* NaInTe2O6 [Pbca]: PBE0 volume per atom 15.2 Å^3/atom; vs expt.: volume = 14.96 Å³/atom (298 K, diffraction)
* TiOCl [Pmmn]: RPBE (remark: it relaxed far from the starting structure) E_form -2.20 eV per atom; vs expt.: formation enthalpy = -180 kcal/mol (298 K)
* orthorhombic Cr3C2: r2SCAN volume per atom 8.9 Å^3/atom; vs expt.: volume = 8.98 Å³/atom (diffraction)
* CoB [Pnma]: vdW-DF3-opt2 E_form -0.41 eV per atom
* rock-salt SrS [Fm-3m]: LAK cell parameter a 6.080 angstrom; vs expt.: a = 6.02 Å (298 K)
* LuPrSe3 [Cmcm]: PBE+D3 cell parameter a 4.003 angstrom, lattice constant b 12.947 angstrom, unit-cell edge length c 9.907 angstrom; vs expt.: a = 4.005, b = 12.996, c = 9.865 Å (single crystal, 193 K, single-crystal X-ray diffraction, on the paper's own axes)
* half-Heusler FeNbSb: LDA shear modulus of a randomly oriented polycrystal 90.4 GPa, isotropic modulus of elasticity E 235 GPa, isotropic transverse contraction ratio 0.298, elastic stiffness c11 358 GPa, elastic stiffness c12 112 GPa, elastic stiffness c13 112 GPa
* orthorhombic Fe2CuS3: rev-vdW-DF2 shear modulus of a randomly oriented polycrystal 21.4 GPa, isotropic modulus of elasticity E 58.1 GPa, isotropic transverse contraction ratio 0.355, elastic stiffness c11 111 GPa, elastic stiffness c12 53.0 GPa, elastic stiffness c13 46.6 GPa
* Fe3Y [R-3m]: PBE spin moment at the Y site 0.29 Bohr magnetons, spin moment at the Fe site 2.21 Bohr magnetons; vs expt.: ordered moment = 1.77 μB (polycrystal, for Fe, 2 K, mean over Fe sites)
* A15 AuZr3: r²SCAN, corrected for spin-orbit coupling E_form -0.41 eV per atom
* GdFe3B4O12 [R32]: LAK E_form -2.47 eV per atom
* Nb2Mg4O9 [P-3c1]: HSE06 theoretical energy band gap 5.38 eV